Experiment gives FeSi2 (Cmce) a work function of 4.7 eV (film, ultraviolet photoelectron spectroscopy).
Q: What does DFT (LDA) give for a tetragonal iron disilicide(110) slab (11.4 Å film)?
A: The work function is 5.10 eV.

Task: estimate the DFT (LDA) result for a (110) slab of Bi$_{2}$Ti$_{2}$O$_{7}$ (bismuth pyrotitanate) (space group C2/m) (11.2 Å film).
Answer: ionization energy 6.48 eV

Q: What does DFT-PBEsol give for a neutral Bi-on-Sc antisite in ScBi3S6 (space group P21/m) (40-atom cell, from the pure elements)?
A: The formation energy is 3.55 eV.

Q: What does DFT-r2SCAN give for a neutral boron vacancy (V$_{\mathrm{B}}$) (site 1 of 2) in Ba$_{2}$YbB$_{2}$O$_{6}$Cl (space group P2$_{1}$/m) (48-atom cell)?
A: The mean outward shift of the defect site's first shell of neighbours is -0.028 Å and the largest shift of a host atom is 0.587 Å.